Calculated properties

Q: What does PBE give for δ′-Al₃Li(111) surface (6.9 Å film) (remark: doubtful: it includes the strain energy of another functional's geometry)?
A: The specific surface energy is 0.79 J/m^2.

Q: What does MACE-MPA-0 (machine-learned potential) give for AgAsO₃ (R3̄c)?
A: The ΔHf is -0.77 eV per atom.

Task: estimate the r2SCAN+rVV10 result for BCo₃(001) surface (Pnma) (10.9 Å film).
Answer: work function 4.85 eV

Q: What does MACE-MPA-0 (machine-learned potential) give for Lu2Si2O7 (C2/m)?
A: The cell volume per atom is 12.7 Å³ per atom.
In experiments on Lu2Si2O7 (C2/m), the volume is 12.51 Å³/atom (293 K, diffraction).

Task: estimate the PBE result for Ge₄SeSnTe₄(112̄0) surface (R3m) (4.2 Å film).
Answer: calculated band-gap energy 0.61 eV

Task: estimate the PBE0@PBE result for the (10-10) surface of 4H-SiC (P63mc) (10.7 Å film, hydrogen-capped).
Answer: calculated Eg (direct) 4.218 eV
When bulk SiC (cubic, F-43m) is measured, the smallest direct gap is 6.0 eV (300 K).

Task: estimate the r2SCAN+SOC result for Ge₂MoSi₄W₂(100) surface (Fmm2) (9.2 Å film) (remark: doubtful: it includes the strain energy of another functional's geometry).
Answer: specific surface energy 2.13 J/m^2

Q: What does PBE give for F₃Li₂N₃Nb₂ (C2)?
A: The cell volume per atom is 12.2 Å³ per atom.

Task: estimate the r2SCAN result for CHf₆N₅ (C2/m).
Answer: cell volume per atom 11.6 Å³ per atom

Q: What does HSE06@PBE give for a sheet of rhombohedral Bi2Se3 (R-3m) (1 layer)?
A: The calculated band-gap energy is 1.46 eV.
Experimentally, Bi2Se3 (tetradymite-type, 2 quintuple layers, R-3m) has an optical gap of 0.8 eV (few layers, film, 2 layers, optical absorption).

Task: estimate the PBE result for As substituting for Si (next to 4 Si) in Ge2Si5C (I-4) (1 in 20) (remark: doubtful).
Answer: substitutional energy 0.20 eV

Q: What does r2SCAN+D3(BJ) give for La₃Li₃Si₄ (Amm2) (remark: doubtful: it includes the strain energy of another functional's geometry)?
A: The ΔH_mix relative to La₃Si₂ (P4/mbm) and Li₃Si₂ (P4/mbm) is 178.3 meV atom⁻¹.